DFT results

Ni2Ag3 (C2/m, No. 12) was studied in revPBE, where its largest local spin magnetic moment μ_spin equals 0.243 μB.
Within r²SCAN, a neutral In vacancy (site 3 of 4) in In4O3Te3 (P1) (30-atom cell) is found to have an average outward displacement of the defect's nearest neighbors of 0.116 angstrom and a largest host-atom relaxation distance of 1.341 angstrom.
Within GGA-PBEsol, the TiGeCSi (11-20) surface (P3m1, No. 156) (slab thickness = 7.3 Å) is found to have a surface energy per unit area of 1.0 J/m2.
Within LDA, the YSc4N5 (001) surface (I4/m, No. 87) (slab thickness = 9.1 Å) is found to have an EA of 3.7 eV.
A 2D form of AuH4CoO4 (P-1, No. 2) (number of layers: 2) was studied in rVV10, where its thickness between the outermost atoms equals 8.702 angstrom.
Pb substituting for In (Pb_In) in In2Ga5P7 (Imm2, No. 44) (substituted fraction x = 1/4) was studied in PET-OMat-S (machine-learned potential), where its ΔE_sub equals 1.4 eV.
Mg2CdZnO4 (P3m1, No. 156) was studied in r²SCAN, where its calculated largest gap near EF equals 1.472 eV and its calculated energy gap between occupied and unoccupied states equals 1.472 eV.
Within TPSS, a neutral Ge-on-Sn antisite in SnGe3 (P63mc) (32-atom cell) is found to have a near-Fermi-level density of states (DOS, window half-width ≈ 0.4 eV) of 0.095 states/eV per atom.
Ti substituting for Sc (Ti_Sc) (site 1 of 3) in YSc2N3 (C2/m, No. 12) (substituted fraction x = 1/8) was studied in GGA-PBEsol, where its calculated energy gap between occupied and unoccupied states equals 0.000 eV.
Within r2SCAN+rVV10, a neutral Al vacancy (V_Al) (site 2 of 3) in MgAl2 (Cmmm, No. 65) (supercell size: 36 atoms, chemical potential limit: Mg-rich) (remark: doubtful: it includes the strain energy of another functional's geometry) is found to have a ΔEf of 0.8 eV.
Al substituting for Ge (Al_Ge) in scheelite hafnium germanate (substituted fraction x = 1/4) was studied in LDA (remark: doubtful: it includes the strain energy of another functional's geometry), where its ΔE_sub equals -1.7 eV.
The (010) surface of Ga2AsN (Cm) (5.3 Å film) was studied in GGA-PBEsol, where its EA equals 4.2 eV.
HfZrSe4 (R-3m, No. 166) was studied in GGA-PBE, where its near-Fermi-level density of states (DOS, window half-width ≈ 0.2 eV) equals 0.327 states/eV per atom.
BPSO3 (P1, No. 1) was studied in GGA-PBEsol, where its static dielectric constant equals 6.
Within PET-MAD-S 1.6 (machine-learned potential), a neutral As antisite on the In site (As_In) in wurtzite indium arsenide (P63mc, No. 186) (36-atom supercell at -3% equibiaxial strain parallel to (0001), In-rich growth conditions) is found to have a ΔEf of 2.5 eV.
Within PET-MAD-S 1.6 (machine-learned potential), HfTaSi (Pnma) is found to have a lowest optical-branch frequency at the BZ center (negative for an imaginary mode) of 90.15 cm⁻¹.
Within GGA-PBE, the Ge3Si (10-10) surface (P63mc, No. 186) (3.5 Å slab, dangling bonds saturated with H) is found to have a centre-to-centre vertical distance between the film's highest and lowest atoms other than hydrogen of 2.261 angstrom and a shortest distance between non-H atoms of 2.414 angstrom.
A sheet of ZrNCl (R-3m) (2 layers) was studied in LDA, where its calculated bandgap equals 1.8 eV. Experimentally, bulk ZrNCl (R-3m) has a band gap of 2.5 eV.
GaAlAs2 (Cm, No. 8) was studied in r²SCAN, where its a equals 6.948 angstrom, its lattice constant b equals 12.03 angstrom, its cell length c equals 6.949 angstrom, its D_calc equals 4.485 g/cm3, its mean distance to the closest neighbouring atom equals 2.455 angstrom and its conventional-cell β equals 109.5 deg.
the ScAlN2 (11-20) surface (P3m1, No. 156) (slab thickness = 6.7 Å) was studied in HSE06, where its calculated bandgap equals 3.2 eV.
The (100) surface of NaCuSe (P4/nmm) (10.1 Å film) was studied in MACE-MPA-0 (machine-learned potential), where its surface energy per unit area equals 0.4 J/m2.
N substituting for C (N_C) (next to 6 Hf) in HfNbAlC (P-3m1, No. 164) (substituted fraction x = 1/8) was studied in GGA-PBEsol, where its near-Fermi-level density of states (DOS, window half-width ≈ 0.4 eV) equals 0.336 states/eV per atom.
A sheet of alpha-GeSe (Pnma) (2 layers) was studied in HSE06@PBE, where its calculated direct gap Eg,dir equals 1.460 eV. In experiments on GeSe (Pnma), the smallest direct gap is 1.52 eV (nanostructure, 4 layers, diffuse reflectance).
Within GGA-PBEsol, the AgGaSSe (010) surface (Cc, No. 9) (slab thickness = 8.2 Å) is found to have an EA of 4.2 eV.
Within vdW-DF-cx, the Cs2KRbS6 (010) surface (Cm, No. 8) (slab thickness = 11.4 Å) is found to have an E_vac − E_VBM of 4.1 eV.
Within PBE+D2, NbV2MoO6 (R3) (remark: doubtful) is found to have a calculated energy gap between occupied and unoccupied states of 0.000 eV.
The (110) surface of zinc-blende CuCl (F-43m) (5.6 Å film) was studied in GGA-PBE, where its calculated bandgap equals 1.5 eV. When bulk CuCl (F-43m) is measured, the band gap is 3.4 eV (4 K).
rocksalt hafnium nitride was studied in AM05, where its volume per atom equals 11 Å3/atom. Measurements on it find a volume of 11.53 Å³/atom (diffraction).
Within HSE06, a sheet of CrPS4 (C2/m) (2 layers) is found to have an EA of 4.5 eV.
Within r²SCAN, the BaFe2PAs (100) surface (I4mm, No. 107) (slab thickness = 3.8 Å) (remark: doubtful: it includes the strain energy of another functional's geometry) is found to have a surface energy per unit area of 1.4 J/m2.
Rb substituting for Ba (Rb_Ba) (site 2 of 2) in Ba3Hf2SnO9 (P4/mmm, No. 123) (substituted fraction x = 1/6) was studied in MACE-MPA-0 (machine-learned potential), where its ΔE_sub equals 3.9 eV.
A 2D form of HgSbS3 (P-1, No. 2) (number of layers: 2) was studied in PBE+D3(BJ), where its E_vac − E_VBM equals 6.1 eV.